{"formula": "K2MgCl2I2", "sg": "I4/mmm, tetragonal", "case": "at 0.5 GPa", "xc": "HSE", "unit-cell edge length a [Å]": 5.013, "cell length c [Å]": 17.68, "volumetric mass density [g/cc]": 3.192, "mean nearest-neighbour (NN) spacing [Å]": 2.881, "minimum distance from I to its nearest neighbors [Å]": 2.912, "maximum first-shell bond length around iodine [Å]": 2.912}
{"formula": "Nb3W4Mo", "sg": "I4/mmm, tetragonal", "case": "at 5 GPa", "xc": "r²SCAN", "unit-cell edge length a [Å]": 4.508, "cell length c [Å]": 25.57, "volumetric mass density [g/cc]": 14.19, "mean nearest-neighbour (NN) spacing [Å]": 2.756, "minimum distance from Nb to its nearest neighbors [Å]": 2.746, "maximum first-shell bond length around niobium [Å]": 2.782}
{"formula": "Y2RePt3Si4", "sg": "P-4m2, tetragonal", "case": "+4.5% biaxial strain in the (001) plane", "xc": "r²SCAN", "unit-cell edge length a [Å]": 4.357, "cell length c [Å]": 9.435, "volumetric mass density [g/cc]": 9.841, "mean nearest-neighbour (NN) spacing [Å]": 2.585, "minimum distance from Re to its nearest neighbors [Å]": 2.480, "maximum first-shell bond length around rhenium [Å]": 2.480}
{"formula": "AgNi8In3", "sg": "R3m, rhombohedral", "case": "at 7.5 GPa", "xc": "r²SCAN", "unit-cell edge length a [Å]": 4.769, "cell length c [Å]": 23.35, "volumetric mass density [g/cc]": 9.984, "mean nearest-neighbour (NN) spacing [Å]": 2.501, "minimum distance from Ag to its nearest neighbors [Å]": 2.771, "maximum first-shell bond length around silver [Å]": 2.879}
{"formula": "Rb2WClI2Br3", "sg": "Fmm2, orthorhombic", "case": "+1% uniaxial strain along [100]", "xc": "r²SCAN", "unit-cell edge length a [Å]": 10.95, "lattice constant b [Å]": 11.11, "cell length c [Å]": 10.40, "volumetric mass density [g/cc]": 4.639, "mean nearest-neighbour (NN) spacing [Å]": 2.817, "minimum distance from Rb to its nearest neighbors [Å]": 3.770}
{"formula": "Fe2B", "sg": "I4/mcm, tetragonal", "case": "+1.2% biaxial strain in the (001) plane", "xc": "GGA-PBEsol", "unit-cell edge length a [Å]": 5.047, "cell length c [Å]": 4.128, "volumetric mass density [g/cc]": 7.736, "mean nearest-neighbour (NN) spacing [Å]": 2.121, "minimum distance from B to its nearest neighbors [Å]": 2.064, "maximum first-shell bond length around boron [Å]": 2.149, "measured": "unstrained Fe2B (I4/mcm): a = 5.109, c = 4.249 Å, density 7.43 g/cm³"}
{"formula": "Cs2UO4", "sg": "I4/mmm", "xc": "r²SCAN", "unit-cell edge length a [Å]": 4.403, "cell length c [Å]": 14.97, "volumetric mass density [g/cc]": 6.496, "mean nearest-neighbour (NN) spacing [Å]": 2.350, "measured": "a = 4.392, c = 14.833 Å (ceramic, 298 K, spark plasma sintered sample, powder XRD), density 6.6 g/cm³ (tetragonal, 298 K)"}
{"formula": "BaSi7P10", "sg": "P1, triclinic", "xc": "r²SCAN", "unit-cell edge length a [Å]": 6.211, "lattice constant b [Å]": 8.148, "cell length c [Å]": 8.196, "volumetric mass density [g/cc]": 2.880, "mean nearest-neighbour (NN) spacing [Å]": 2.294, "measured": "a = 6.154, b = 8.042, c = 8.14 Å (single crystal, single-crystal X-ray diffraction, on the paper's own axes)"}
{"formula": "AlBiS", "sg": "Cmc21", "xc": "r²SCAN", "unit-cell edge length a [Å]": 3.452, "lattice constant b [Å]": 15.42, "cell length c [Å]": 6.231, "volumetric mass density [g/cc]": 5.367, "mean nearest-neighbour (NN) spacing [Å]": 2.434, "minimum distance from Al to its nearest neighbors [Å]": 2.277}
{"formula": "ordered PbSe0.8Te0.2", "sg": "P3m1, trigonal", "xc": "GGA-PBEsol", "unit-cell edge length a [Å]": 5.209, "cell length c [Å]": 30.95, "volumetric mass density [g/cc]": 6.756, "mean nearest-neighbour (NN) spacing [Å]": 3.007}
{"formula": "Ga2GeTe", "sg": "Fdd2, orthorhombic", "case": "I-42d order", "xc": "r²SCAN", "unit-cell edge length a [Å]": 8.433, "lattice constant b [Å]": 8.436, "cell length c [Å]": 11.93, "volumetric mass density [g/cc]": 5.315, "mean nearest-neighbour (NN) spacing [Å]": 2.516}
{"formula": "D03 Mn3Si", "case": "-0.5% uniaxial strain along [111]", "xc": "GGA-PBEsol", "remark": "doubtful", "unit-cell edge length a [Å]": 5.561, "volumetric mass density [g/cc]": 7.452, "mean nearest-neighbour (NN) spacing [Å]": 2.398, "minimum distance from Mn to its nearest neighbors [Å]": 2.398, "maximum first-shell bond length around manganese [Å]": 2.411, "average transverse strain [%]": 0.117, "measured": "unstrained Mn3Si (Fm-3m): a = 5.722 Å (diffraction); unstrained Mn3Si (low temperature form, Fm-3m): density 6.71 g/cm³ (pycnometry)"}
{"formula": "Ti3VO8", "sg": "C222, orthorhombic", "xc": "r²SCAN", "unit-cell edge length a [Å]": 5.370, "lattice constant b [Å]": 9.416, "cell length c [Å]": 5.368, "volumetric mass density [g/cc]": 3.946, "mean nearest-neighbour (NN) spacing [Å]": 1.925, "minimum distance from O to its nearest neighbors [Å]": 1.908}
{"formula": "Hf2Ir2Co2InGa", "sg": "P-4m2, tetragonal", "case": "-2% biaxial strain in the (001) plane", "xc": "r²SCAN", "unit-cell edge length a [Å]": 4.482, "cell length c [Å]": 6.038, "volumetric mass density [g/cc]": 14.29, "mean nearest-neighbour (NN) spacing [Å]": 2.673, "minimum distance from Ir to its nearest neighbors [Å]": 2.687, "maximum first-shell bond length around iridium [Å]": 3.171}
{"formula": "KCrS2O8", "sg": "P-3, trigonal", "xc": "GGA-PBEsol", "unit-cell edge length a [Å]": 4.765, "cell length c [Å]": 8.053, "volumetric mass density [g/cc]": 2.970, "mean nearest-neighbour (NN) spacing [Å]": 1.637, "measured": "a = 4.756, c = 8.048 Å (298 K, neutron powder diffraction)"}
{"formula": "MgSiAsP", "sg": "C2", "case": "I212121 order", "xc": "HSE", "unit-cell edge length a [Å]": 8.214, "lattice constant b [Å]": 10.42, "cell length c [Å]": 5.769, "volumetric mass density [g/cc]": 2.991, "mean nearest-neighbour (NN) spacing [Å]": 2.355}
{"formula": "Mg3ZnGa2P2N8", "sg": "P1, triclinic", "xc": "HSE", "unit-cell edge length a [Å]": 5.080, "lattice constant b [Å]": 5.597, "cell length c [Å]": 6.115, "volumetric mass density [g/cc]": 4.314, "mean nearest-neighbour (NN) spacing [Å]": 1.777}
{"formula": "Ta3B4", "sg": "Immm, orthorhombic", "case": "+1.2% biaxial strain in the (001) plane", "xc": "r²SCAN", "unit-cell edge length a [Å]": 3.174, "lattice constant b [Å]": 3.328, "cell length c [Å]": 13.93, "volumetric mass density [g/cc]": 13.22, "mean nearest-neighbour (NN) spacing [Å]": 2.071, "minimum distance from Ta to its nearest neighbors [Å]": 2.367, "measured": "Ta3B4 (Immm): a = 3.133 Å (on the paper's own axes); unstrained Ta3B4 (D7b, Immm): density 13.69 g/cm³ (X-ray density)"}
{"formula": "TaFeRh6", "sg": "P4/mmm, tetragonal", "xc": "GGA-PBEsol", "unit-cell edge length a [Å]": 5.394, "cell length c [Å]": 3.803, "volumetric mass density [g/cc]": 12.82, "mean nearest-neighbour (NN) spacing [Å]": 2.673}
{"formula": "Ba3V2O7", "sg": "I4/mmm, tetragonal", "case": "spins ferromagnetic", "xc": "r²SCAN", "unit-cell edge length a [Å]": 3.964, "cell length c [Å]": 21.07, "volumetric mass density [g/cc]": 6.280, "mean nearest-neighbour (NN) spacing [Å]": 2.152}
{"formula": "TiPdGe", "sg": "P-62m, hexagonal", "xc": "r²SCAN", "unit-cell edge length a [Å]": 6.594, "cell length c [Å]": 3.715, "volumetric mass density [g/cc]": 8.080, "mean nearest-neighbour (NN) spacing [Å]": 2.562, "minimum distance from Ge to its nearest neighbors [Å]": 2.477, "maximum first-shell bond length around germanium [Å]": 2.723, "measured": "a = 6.603, c = 3.7 Å (X-ray diffraction)"}
{"formula": "AlB4N3P2", "sg": "Fmm2, orthorhombic", "xc": "r²SCAN+rVV10", "unit-cell edge length a [Å]": 2.889, "lattice constant b [Å]": 7.171, "cell length c [Å]": 25.56, "volumetric mass density [g/cc]": 2.185, "mean nearest-neighbour (NN) spacing [Å]": 1.585}
{"formula": "AgHgInTe3", "sg": "P1, triclinic", "case": "Cm order with 71% unlike pairs", "xc": "r²SCAN", "unit-cell edge length a [Å]": 4.601, "lattice constant b [Å]": 6.545, "cell length c [Å]": 7.972, "volumetric mass density [g/cc]": 6.445, "mean nearest-neighbour (NN) spacing [Å]": 2.788}
{"formula": "CrPd8", "sg": "I4/mmm", "case": "spins ferromagnetic", "xc": "GGA-PBEsol", "unit-cell edge length a [Å]": 8.189, "cell length c [Å]": 3.845, "volumetric mass density [g/cc]": 11.64, "mean nearest-neighbour (NN) spacing [Å]": 2.691}